Simulation summary

| Formula | Space group | Case | Method | Remark | Average volume per atom [Å3/atom] | measured |
|---|---|---|---|---|---|---|
| Pd8TeSe | C2 | - | GGA-PBEsol | - | 15.6 | - |
| CoAu3C6N6 | P-31m | - | r²SCAN | doubtful: two programs disagree under PBEsol | 18.5 | - |
| Zr2Mo2CrC5 | R3m | +1% uniaxial strain along [0001] | SevenNet-l3i5 (machine-learned potential) | - | 11.1 | - |
| zirconium(II) chloride (ZrCl2) | Fmm2 | - | HSE06+D3 | - | 21.8 | ZrCl2 (R3m): volume = 21.33 Å³/atom (diffraction) |
| Ca2TeCl2 | P-3m1 | - | r²SCAN+D3(BJ) | - | 27.6 | - |
| K2HgGeSe4 | I-42m | - | TPSS | - | 28.2 | - |
| Ta3W3Ti2 | Immm | at 12 GPa | HSE | - | 16.0 | - |
| Pd6CuAl2 | Fmmm | - | HSE12 | - | 14.2 | - |
| L12-ordered Au3Cu | - | biaxially strained by -1% in the (110) plane | GGA-PBEsol | - | 15.9 | unstrained Au3Cu (Pm-3m): volume = 15.76 Å³/atom (diffraction) |
| CoNiSi4 | Pmmn | biaxially strained by -1.5% in the (100) plane | GGA-PBEsol | - | 12.4 | - |
| PdSn5Sb4 | I4/mmm | - | GGA-PBEsol | - | 26.4 | - |
| PbCd2Se2Te | P3m1 | - | SCAN | - | 26.3 | - |
| ScAgV2O7 | C2 | -0.8% uniaxial strain along [100] | GGA-PBEsol | - | 13.5 | - |
| AgPbSeF | P4/nmm | - | PET-MAD-S 1.6 (machine-learned potential) | - | 20.3 | - |
| Ga3In4As4Sb3 | R3m | biaxially strained by +1% in the (0001) plane | r²SCAN | - | 29.1 | - |
| In8Al2N8BiSb | Pm | - | r²SCAN | - | 17.9 | - |
| Y2SnTe4 | Cm | P = 0.5 GPa | HSE | - | 34.5 | - |
| Sn2GeSiO8 | I-4 | - | r²SCAN | - | 10.1 | - |
| C14 TiCr2 | - | biaxially strained by -1.5% in the (10-10) plane | GGA-PBEsol | - | 12.8 | unstrained TiCr2 (P63/mmc): volume = 14.05 Å³/atom (diffraction) |
| Rh7Ag | Fm-3m | - | HSEsol | - | 13.6 | - |
| Ta3W2Mo3 | Imm2 | +1% biaxial strain in the (010) plane | r²SCAN | - | 16.7 | - |
| CrCu5P | P4/mmm | - | GGA-PBEsol | not the ground state | 12.8 | - |
| MnFeNi6 | P4/mmm | - | GGA-PBEsol | - | 10.7 | - |
| CaPdSn2 | Cmcm | - | HSEsol | - | 23.9 | - |
| Zr2VCu3 | P4/mmm | - | r²SCAN+rVV10 | - | 15.4 | - |
| TiBi | P63/mmc | P63/mmc symmetry prior to optimization | MACE-MPA-0 (machine-learned potential) | - | 23.5 | - |
| HfZrLiCuSn4 | Pmm2 | - | optB86b-vdW | - | 20.1 | - |
| Sr | Im-3m | +1.5% biaxial strain in the (111) plane | optB88-vdW | - | 53.0 | unstrained Sr (Fm-3m): volume = 56.32 Å³/atom (diffraction) |
| Sn5C4O | Immm | - | r²SCAN+SOC | - | 13.9 | - |
| SrNi2In2 | C2/m | - | r²SCAN | - | 21.4 | - |
| Mg2Ir2Ga3 | C2/m | - | PET-OMat-S (machine-learned potential) | - | 17.4 | - |
| Cs2BaTe2 | Ibam | - | GGA-PBEsol | - | 55.4 | - |